TiO2 in P42/nmc was studied in SevenNet-0+D3(BJ) (machine-learned potential), where its atomic volume equals 9.7 Å^3/atom. Experimentally, TiO2 (P42/mnm) has a volume of 10.39 Å³/atom (300 K, diffraction).
SnMn2NiO6 in R3 ((0001) plane strained biaxially by +1.5%) was studied in PBE, where its lattice parameter along the a axis equals 5.262 Å, its c equals 13.73 Å, its ρ equals 5.802 g/cm^3, its mean NN distance equals 2.009 Å, its minimum first-shell distance around O equals 1.965 Å and its first-shell O bond distance (max.) equals 2.195 Å.